DFT results

We ran PBEsol on InGaAlAs3 in Imm2 and found that its volume is 24.5 Å³/atom.
We ran PET-MAD-S 1.6+D3(BJ) (machine-learned potential) on cubic CsPbBr3 in Pm-3m and found that its volume is 41.1 Å³/atom. In experiments on CsPbBr3 (Pm-3m), the volume is 40.45 Å³/atom (diffraction).
We ran PET-MAD-S 1.6 (machine-learned potential) on SnSiO4 in P-42_1m and found that its volume is 9.8 Å³/atom.
When Hf4ZrC2N3 in Imm2 is calculated with PET-OMat-S (machine-learned potential), the volume is 12.1 Å³/atom.
When TaVO5 in P2_1/m is calculated with PET-OMAD-S (machine-learned potential), the volume is 12.8 Å³/atom. Measurements on TaVO5 (Pnma) find a volume of 16.19 Å³/atom (diffraction).
When beta-GaN is calculated with SevenNet-0+D3(BJ) (machine-learned potential), the volume is 11.5 Å³/atom. When GaN (P63mc) is measured, the volume is 11.52 Å³/atom (diffraction).
We ran PBE on CaMgF4 in P4/mmm and found that its volume is 12.2 Å³/atom.
We ran PBEsol on fluorite-type CoSi2 in Fm-3m and found that its volume is 12.5 Å³/atom. In experiments on it, the volume is 12.87 Å³/atom (diffraction).